SrNpN3 in Ibam by r2SCAN meta-GGA => net magnetic moment 0.0 μB per atom
hexagonal MoNiP2 in P6_3/mmc by r2SCAN meta-GGA => volume 13 Å³ per atom
orthorhombic ScTeBr in Pmmn by evGW0 from PBE => least direct gap by evGW0 2.05 eV
NiCuAl2Si2 in I-42d by r2SCAN meta-GGA => volume 14 Å³ per atom
KSnSb in P63mc by r²SCAN+rVV10 => density 4.31 g/cm³, energy above competing phases -46 meV/atom, cohesive energy 2.82 eV/atom
celestine (SrSO4) by HSE06 hybrid DFT => theoretical band gap 8.0 eV
CrSi2 in I4/mmm by r2SCAN meta-GGA => density 5.16 g/cm³, energy above competing phases -123 meV/atom, cohesive energy 4.54 eV/atom, states at Fermi level 0.05 per eV per atom [experiment: CrSi2 (P6222): density = 4.98 g/cm³ (300 K)]
ordoñezite (ZnSb2O6) by DD-r²SCANH with spin-orbit coupling => theoretical band gap 3.8 eV [experiment: band gap = 3.31 eV (single crystal, 295 K, UV-vis absorption edge)]
rhombohedral Cs6WO6 in R-3 by Boltzmann equation in r²SCAN => mean lattice thermal conductivity at 300 K by the Boltzmann equation in r2SCAN 1.24 W/(m K), ratio of the best direction's lattice thermal conductivity to the worst's at 300 K by the Boltzmann equation in r2SCAN 1.45, lattice thermal conductivity in its worst direction at 300 K by the Boltzmann equation in r2SCAN 0.95 W/(m K)
orthorhombic Ti3Nb3HgIn in Pmm2 by r2SCAN meta-GGA => volume 18 Å³ per atom
monoclinic NaSbS2 in C2/c by vdW-DF-cx => formation energy -0.7 eV per atom
villiaumite (NaF) by r2SCAN meta-GGA => theoretical least direct gap 7.28 eV [experiment: band gap = 11.5 eV]
trigonal Hg3IrF6 in P-31m by r²SCAN, from the optical spectrum => plasma energy of the free electrons 3.87 eV
Ni7CuP16 in P-1 by r2SCAN meta-GGA => volume 15 Å³ per atom
monoclinic Sb(SeO3)F in P2_1/m by r²SCAN+D4 => density 4.48 g/cm³, energy above competing phases 40 meV/atom
AlRhO3 in R-3 by r2SCAN meta-GGA => volume 10 Å³ per atom